Simulation summary

DFT-HSE06 gives trigonal silver aluminum sulfide (AgAlS2) (P3m1, no. 156) (+3% [1-100]/[0001] shear strain) a calculated band-gap energy of 2.84 eV. In experiments on unstrained AgAlS2 (I-42d), the band gap is 3.19 eV (single crystal, 300 K, thermoreflectance).

DFT-r2SCAN gives Ba2CoAgN2 (Pmmm) a mean atomic volume of 20.6 Å³ per atom.

DFT (LDA) predicts that tetragonal ZrAu6Al (P4/mmm, no. 123) has an electronic density of states near the Fermi level (within about 0.2 eV) of 0.604 states/eV per atom.

OFR2 predicts that PtPd6Au (P4/mmm) has an electronic density of states near the Fermi level (within about 0.2 eV) of 1.901 states/eV per atom.